DFT-r2SCAN gives orthorhombic ordered In0.75Al0.25Sb0.75As0.25 (space group Amm2, no. 38) a V/N of 32.0 Å³/atom. PBEsol+DMFT gives the point defect Zn_Fe in tetragonal Fe2AlGe (space group P4/mmm, no. 123) (1 of 16 replaced) (remark: doubtful: the result may owe much to the strain of another method's geometry) a long-time d-shell moment in the paramagnet (maximum over sites) of 0.384 μ_B and a largest instantaneous d-shell magnetic moment of 1.693 μ_B. PET-OMat-S (machine-learned potential) gives tetragonal SrZn2InGa (space group I4mm, no. 107) a C44 of 16.37 GPa, a Voigt-Reuss-Hill Poisson ratio ν_VRH of 0.315, a polycrystalline longitudinal sound velocity of 3.499 km s⁻¹, a polycrystalline transverse sound velocity of 1.820 km s⁻¹ and a Debye temperature from elastic constants of 213.3 K. DFT-r2SCAN predicts that the (110) facet of cubic RhZnSb (space group F-43m, no. 216) (4.3 Å thick layer) has an average nearest-neighbor distance of 2.461 Å, a slab thickness between the outermost nuclei of 2.440 Å and a minimum nearest-neighbour distance of 2.401 Å. vdW-DF3-opt2 gives a neutral Ni vacancy (12-fold site) in TiNi3Si4 (space group Pmc21) (32-atom cell) a D(E) averaged from about 0.4 eV below to about 0.4 eV above EF of 0.445 states/eV per atom. DFT-HSE06 predicts that the (010) facet of monoclinic PbHfO3 (space group P2_1/m, no. 11) (6.9 Å thick layer) has a computed smallest direct gap of 4.224 eV. Experiment gives bulk PbHfO3 (perovskite, Pbam) a band gap of 3.4 eV (optical measurement). HSEsol gives a neutral Hf vacancy in CaHf2Ni9 (space group R-3m) (36-atom cell) a D(E) averaged from about 0.4 eV below to about 0.4 eV above EF of 0.379 states/eV per atom, a spin polarization near EF of -19.15 %, a net magnetic moment of the simulation cell (spin only) of 9.245 μ_B and a maximum spin magnetic moment on a single atom of 0.862 μ_B. DFT-r2SCAN predicts that the (100) surface of BaMgAu2Ga (space group I-4m2) (8.9 Å film) (remark: doubtful) has a D(E) averaged from about 0.2 eV below to about 0.2 eV above EF of 0.463 states/eV per atom.